How well do first-principles methods describe NiSi (Pmmn)?

Bulk modulus: calculated: PET-OMAD-S (machine-learned potential) 179.9 GPa; DFT (PBEsol) 188.4 GPa; optB88-vdW 148.2 GPa; DFT (PBE) 170.4 GPa; r2SCAN meta-GGA 185.4 GPa; HSE06 hybrid DFT 189.6 GPa | experiment: 162 GPa (powder, 300 K, diamond anvil cell XRD to 44 GPa)